First-principles data

| Formula | Space group | Method | Formation energy [eV/atom] | measured |
|---|---|---|---|---|
| Cu4Si5O12 | P-42_1c | r²SCAN | -2.20 | - |
| Pd31Se6 | Cmm2 | r²SCAN+rVV10 | -0.09 | - |
| Rb8PdI6 | Pm-3m | r²SCAN+rVV10 | -1.30 | - |
| NaSn2I4Br | Cmcm | r²SCAN | -0.79 | - |
| Cu3O2(O2) | C2/c | r²SCAN+U+rVV10 | -0.60 | - |
| ZrGa2Ge | Cmcm | r²SCAN | -0.47 | - |
| TiReCo2 | Fm-3m | r²SCAN | -0.17 | - |
| BaPr2NiO5 | P4/mbm | r²SCAN | -2.92 | - |
| Ba3Sr3ScInIr2O12 | R32 | r²SCAN | -2.51 | - |
| Ni21Pd7B | R-3 | r²SCAN | 0.02 | - |
| Ni6NbMo2SbO17 | R3 | r²SCAN+U+rVV10 | -1.67 | - |
| Rb2MgCdF6 | P4/mmm | r²SCAN | -3.12 | - |
| NaZnAl13Te20 | P1 | r²SCAN | -0.59 | - |
| Co2TiSi4O12 | P-1 | r²SCAN+U+rVV10 | -2.69 | - |
| CaIr2Ge2 | I4/mmm | r²SCAN | -0.74 | - |
| Ni3GaSi5 | C2/c | r²SCAN | -0.38 | - |
| BiZnO3 | R3 | HSE | -1.09 | - |
| K2C2O4 | P2_1/c | r²SCAN+rVV10 | -1.72 | K2C2O4 (Pbam): formation enthalpy -1.745 eV/atom (powder, 298.15 K, solution calorimetry) |
| MnV2S3 | P6_3/mcm | r²SCAN | -1.24 | - |
| AgBi5Nb4O18 | Pmc2_1 | HSE | -1.92 | - |
| ScInHfO5 | Pnma | HSE | -2.89 | - |
| MgTe | Pm-3n | r²SCAN | -0.95 | MgTe (wurtzite (B4), P63mc): formation enthalpy -1.08 eV/atom (298 K) |
| Cr2TiN2H | P-3m1 | r²SCAN | -0.85 | - |
| CaTbAlTe4 | Pnma | r²SCAN+rVV10 | -1.33 | - |
| Zn2PCl | P2_12_12_1 | HSE | -0.66 | - |
| ZrNiPd2 | P6_3/mmc | r²SCAN | -0.67 | - |
| HgZnSi2As4 | I-4 | r²SCAN+rVV10 | -0.14 | - |
| CdSi2As3I | Ama2 | r²SCAN+rVV10 | -0.07 | - |
| Cu2MgSiTeSe3 | Cm | r²SCAN+rVV10 | -0.54 | - |
| Ca7GeTe8F48 | R3m | r²SCAN0 | -2.84 | - |
| ZnTi(BO3)2 | R-3 | r²SCAN | -2.61 | - |
| Na26ScNb7O32 | P1 | r²SCAN | -2.35 | - |